Computed values

| Formula | Space group | Case | observed | Theory | Remark | Result |
|---|---|---|---|---|---|---|
| BaBi2O4 | C2/m | +2.4% biaxial strain in the (100) plane | - | DFT-LDA | - | cell volume per atom 18 Å³/atom |
| Ca$_{2}$O$_{6}$PbSn | P2$_{1}$/c | - | - | optB86b-vdW | doubtful: it includes the strain energy of another functional's geometry | enthalpy of formation -2.3 eV per atom |
| C$_{3}$N$_{6}$Y$_{2}$ | C2/m | (001) biaxial strain, ε = -4.5% | - | HSE | - | computed smallest valence-to-conduction band gap at the same k-point 3.650 eV; E(ε) − E(0) 29.86 meV atom⁻¹; direction-averaged in-plane stress σ$_{ip}$ (positive for tension) -8.976 GPa |
| BeCdSSe | R3m | - | - | GGA-PBEsol | - | electron band mass 0.15 m₀ |
| Nb3Ir2NiZnAl2 | Amm2 | - | - | HSE12s | - | computed band gap 0.0 eV |
| AsO$_{2}$SZr$_{4}$ | P$\bar{6}$m2 | - | - | HSE | - | computed band gap 0.0 eV |
| double perovskite Ba$_{2}$MgO$_{6}$Te | - | - | - | GGA-PBEsol | - | ρ 6.524 g/cc; lattice parameter a 8.103 Å |
| As$_{2}$HfRh$_{2}$Zr | P$\bar{4}$m2 | - | - | PET-OMat-S (machine-learned potential) | - | B$_{0}$ 140 GPa |
| epsilon-InSe | P-6m2 | +1.5% uniaxial strain along [11-20], other dimensions held | unstrained InSe (P-6m2): band gap 1.31 eV (4 K, near-band-edge photoluminescence peak) | HSE06+D3 | - | computed smallest valence-to-conduction band gap at the same k-point 1.100 eV; E(ε) − E(0) 1.364 meV atom⁻¹; uniaxial stress (tension positive) 0.980 GPa |
| Heusler Co$_{2}$ScSn | - | - | - | RPA@PBEsol | doubtful: it includes the strain energy of another functional's geometry | enthalpy of formation -0.4 eV per atom |
| Ga$_{3}$MgSr | I$\bar{4}$m2 | - | - | GGA-PBEsol | - | computed band gap 0.0 eV |
| Hf2GaBi3 | P-4m2 | -4.5% biaxial strain in the (001) plane, other dimensions held | - | PET-MAD-S 1.6 (machine-learned potential) | - | lowest ω$_{opt}$(Γ) (< 0 if imaginary) 63.38 cm⁻¹ |
| Hf$_{3}$S$_{5}$Te | P3m1 | - | - | rVV10 | - | C$_{33}$ 42.43 GPa; C$_{44}$ 9.77 GPa; Hill-averaged Poisson ratio 0.242 |
| Al$_{2}$In$_{3}$P$_{2}$Sb$_{3}$ | R3m | - | - | GGA-PBEsol | - | cell volume per atom 28 Å³/atom |
| BeOsSn | I4mm | - | - | DFT-LDA | - | computed band gap 0.0 eV |
| Pd$_{2}$Ta$_{5}$ | I4/mmm | (001) biaxial strain, ε = +2.4% | - | r²SCAN | - | DOS near E$_{F}$ (about ±0.2 eV) 0.867 states/eV per atom; E(ε) − E(0) 15.15 meV atom⁻¹; direction-averaged in-plane stress σ$_{ip}$ (positive for tension) 5.431 GPa |
| Mg$_{4}$P$_{3}$Rb | P4/mmm | - | - | GGA-PBEsol | - | lowest ω$_{opt}$(Γ) (< 0 if imaginary) 38.02 cm⁻¹; average electronic part of the relative permittivity 6.752; directionally averaged lattice thermal conductivity κ$_{L}$ at 300 K 2.333 W/(m·K); phonon thermal conductivity κ$_{ph}$ in the plane normal to c at 300 K 3.177 W/(m·K); lattice thermal conductivity parallel to c (300 K) 0.644 W/(m·K); directionally averaged lattice thermal conductivity at 300 K without isotope scattering 2.377 W/(m·K) |
| AgLaSn | F$\bar{4}$3m | - | - | PET-OMAD-S (machine-learned potential) | - | Voigt–Reuss–Hill shear modulus 16.36 GPa; VRH-averaged elastic modulus E 45.34 GPa; C$_{11}$ 96.78 GPa; C$_{12}$ 50.65 GPa; C$_{44}$ 12.97 GPa; Hill-averaged Poisson ratio 0.386 |
| HgPb2I4 | C2/m | - | - | GGA-PBEsol | - | electron band mass 0.31 m₀ |
| Hf3Te2 | I4/mmm | +3% uniaxial strain along [100] | unstrained Hf3Te2 (I4/mmm): a = 3.684, c = 17.901 Å (cell quoted from ICSD entry 75936) | r2SCAN+D3(BJ) | - | unit-cell edge length c 18.11 Å; ρ 10.54 g/cc; average nearest-neighbor distance 2.945 Å; shortest center-to-vertex distance in the Hf coordination polyhedron 2.931 Å; d$_{max}$ from Hf to its first coordination shell 3.793 Å; mean ε$_{trans}$ -0.995 % |
| Cd$_{4}$S$_{2}$Te$_{3}$Zn | R3m | - | - | PET-MAD-S 1.6 (machine-learned potential) | - | B$_{0}$ 46 GPa |
| CaPd$_{2}$Zr | P4/mmm | - | - | GGA-PBEsol | - | lowest ω$_{opt}$(Γ) (< 0 if imaginary) 93.26 cm⁻¹; ρ$_{ab}$ (phonon-limited, 300 K) 15.11 μΩ cm; ρ$_{c}$ (phonon-limited, 300 K) 25.92 μΩ cm; total EPC strength λ 0.301; electron mean free path at 300 K 7.683 nm |
| fergusonite lutetium tantalate | C2/c | -1.5% [001] uniaxial strain | unstrained LuTaO4 (P2/c): volume 11.92 Å³/atom (diffraction) | r2SCAN+rVV10 | - | cell volume per atom 12 Å³/atom |
| PbClI | P3m1 | on the lattice of CaClI | - | r2SCAN-L | - | computed smallest valence-to-conduction band gap at the same k-point 2.870 eV |